Computed values

| Formula | Space group | System | Theory | Remark | Result | lab value |
|---|---|---|---|---|---|---|
| ScMoGe | Pnma, no. 62 | - | DFT-r2SCAN | - | formation energy per atom -0.61 eV/atom | - |
| LiCuMg10Zn16Te27 | R3m, no. 160 | - | DFT-r2SCAN | - | shear modulus 19 GPa; modulus of elasticity 49 GPa | - |
| SrSc2AsS2 | P-3m1, no. 164 | - | DFT-r2SCAN | - | shear modulus 54 GPa; modulus of elasticity 132 GPa | - |
| Pt5Hg2AlSi7 | R3m, no. 160 | - | DFT-r2SCAN | - | formation energy per atom -0.47 eV/atom | - |
| dibismuth triselenide (Bi2Se3) | Pmmn, no. 59 | - | r2SCAN+rVV10 | - | crystallographic density D_x 7.23 g/cm³; formation energy ΔE_cp relative to the most competing phases 155 meV per atom; E_coh 2.92 eV/atom; D(E_F) 0.29 per eV per atom | Bi2Se3 (R-3m): cohesive energy = 2.62 eV per atom (heats of formation); Bi2Se3 (trigonal, R-3m): density = 7.4 g/cm³ |
| Ba4Ir9O27 | P-3m1 | (0001) surface | DFT-r2SCAN | - | molecular H2 adsorption energy (DFT, r2SCAN) -0.08 eV | - |
| Ti19AsS36 | P-3m1 | - | DFT-r2SCAN | - | calculated E_g 0.00 eV | - |
| magnesium monosulfide (MgS) | P63/mmc, no. 194 | - | DFT-HSE06 | - | formation energy per atom -1.55 eV/atom | MgS (Fm-3m): formation enthalpy = -345 kJ/mol (298 K, thermochemical tables) |
| RbIr4GaAl2Si | P4/nmm | - | DFT-r2SCAN | - | calculated E_g 0.00 eV | - |
| IrSiS | P21/c, no. 14 | - | r2SCAN+rVV10 | - | formation energy per atom -0.65 eV/atom | - |
| Na13Nb4O17 | P-1, no. 2 | - | DFT-r2SCAN | - | shear modulus 46 GPa; modulus of elasticity 114 GPa | - |
| HgAl4 | Cmcm, no. 63 | - | DFT-r2SCAN | - | crystallographic density D_x 5.71 g/cm³; formation energy ΔE_cp relative to the most competing phases 26 meV per atom; E_coh 2.94 eV/atom; D(E_F) 0.35 per eV per atom | - |
| CaCd3Sb4O14 | R-3m, no. 166 | - | r2SCAN+rVV10 | - | mean atomic volume 12.4 Å³ per atom | - |
| Mg2Ni3Pt | P63/mmc | - | DFT-r2SCAN | - | mean atomic volume 13.8 Å³ per atom | - |
| Zr23O4N28 | C2/m, no. 12 | - | DFT-r2SCAN | - | crystallographic density D_x 5.59 g/cm³; formation energy ΔE_cp relative to the most competing phases 80 meV per atom; E_coh 6.96 eV/atom | - |
| Ni3Sn-type Ni3In | - | - | DFT-r2SCAN | - | mean atomic volume 12.7 Å³ per atom | - |
| Cu2MgSiTe4 | I-42m, no. 121 | - | r2SCAN+rVV10 | - | crystallographic density D_x 5.23 g/cm³; formation energy ΔE_cp relative to the most competing phases 25 meV per atom; E_coh 3.43 eV/atom | - |
| rubidium cadmium tribromide (RbCdBr3) | Pnma, no. 62 | - | r2SCAN+rVV10 | - | shear modulus 11 GPa; modulus of elasticity 28 GPa | - |
| Y8Rh3Pt21 | Fm-3m | - | DFT-r2SCAN | - | shear modulus 77 GPa; modulus of elasticity 203 GPa | - |
| Ba9Sc2Si6O24 | R-3 | - | a search for hops corrected in HSE06 (with a learned potential, which alone relaxed some or all structures) | - | HSE06 diffusion barrier for interstitial copper along the most favourable path 1.30 eV | - |
| hcp elemental iron | - | - | DFT-r2SCAN | - | net magnetization 2.77 Bohr magnetons per atom | Fe (Im-3m): saturation moment per atom = 2.2 μB (bulk) |
| KSr7Bi3Te3 (01-12) surface | R3, no. 146 | - | r2SCAN+rVV10 | perhaps lowered by a distortion | surface formation energy 0.61 J m⁻² | - |
| BiAuO2 | Immm, no. 71 | - | DFT-r2SCAN | - | calculated direct gap E_g^dir 0.55 eV | - |
| SrAl2As2 | P21/c, no. 14 | - | DFT-r2SCAN | - | calculated E_g 1.11 eV | - |